Calculated properties

DFT-HSE06 gives rock-salt AgCl (space group Fm-3m) (on the r2SCAN structure) (remark: on the structure from r²SCAN, of the electrons alone, at long wavelengths) a RI of 2.05 and a refractive index anisotropy (Δn) of 0.000. As measured, it has a refractive index of 2.0105 (at 1500 nm, 297 K).
optB88-vdW predicts that GaSb has a C33 of 71.4 GPa, a C44 of 36.1 GPa and a C66 of 36.1 GPa. As measured, it has a C44 of 43.16 GPa (298 K, ultrasonic wave velocities).
HSEsol predicts that hexagonal GaMnPt (space group P63/mmc) has a ΔHf of -0.8 eV atom⁻¹.
DFT-PBEsol gives BaMn2Sb2 (space group I4/mmm) (remark: in its own antiferromagnetic order) a magnetic moment of 0.0 μB/atom.
DFT-HSE06 predicts that paramelaconite (Cu4O3) (on the r2SCAN structure) has a theoretical band gap of 2.5 eV. Measurements on Cu4O3 (I41/amd) find an optical gap of 1.37 eV (the onset of strong absorption, above a weaker tail, at room temperature, by optical absorption, on a film).
r2SCAN+D3 gives EuLiPSe4 (space group Ama2) a Eu spin moment of 6.83 μ_B.
r2SCAN+D3 gives A15 GaV3 (space group Pm-3n) a longitudinal sound speed of 5.90 km/s, a shear-wave speed of 3.17 km/s and a θD of 441 K. Measurements on GaV3 (Pm-3n) find a Debye temperature of 310 K (0 K, calorimetric, argon-quenched from 1250 °C).
DFT-PBE gives Li2O (space group Fm-3m) an incompressibility of 80 GPa. Experiment gives it a bulk modulus of 75 GPa (antifluorite (alpha), powder XRD under pressure).
PBE0 gives brannerite-type MgO6V2 (space group C2/m) (remark: it relaxed far from the starting structure) a theoretical band gap of 5.0 eV.
revPBE+D3 gives K2Mo3O10 (space group C2/c) a mean atomic volume of 17 Å³ per atom. Measurements on K2Mo3O10 (C2/c) find a volume of 16.02 Å³/atom (diffraction).
revPBE+D3 gives cubic SZn (remark: of the electrons alone, at long wavelengths) a RI of 2.41 and a refractive index anisotropy (Δn) of 0.000. In the lab, SZn (F-43m) shows a refractive index of 2.36 (zincblende, single crystal, n0). In the lab, SZn (wurtzite, P63mc) shows a size of the birefringence of 0.004 (single crystal, at 1400 nm).
G0W0 and the Bethe-Salpeter equation, for the lowest exciton, which may be dark or indirect predicts that Bi12GeO20 (space group I23) (on the r2SCAN structure) (remark: estimated for the indirect exciton, with the direct one at 3.87 eV) has a theoretical Eg (optical) of 3.53 eV. Measurements on it find an optical gap of 3.0 eV (approximate absorption edge).
MS2 gives Cl2Cu3H6MgO6 (space group P-3m1) a longitudinal sound speed of 5.01 km/s, a shear-wave speed of 2.86 km/s and a θD of 422 K.
HSE06+D3 predicts that BaF4Zn (space group Cmc21) has a static k value of 12.
DFT-PBEsol predicts that KNb3O8 (space group Cmcm) has a ΔHf of -2.7 eV atom⁻¹.
revTPSS predicts that pyrochlore Y2Ti2O7 (space group Fd-3m) has a unit-cell edge length a of 10.117 angstrom. Measurements on it find a = 10.095 Å (pyrochlore, X-ray diffraction).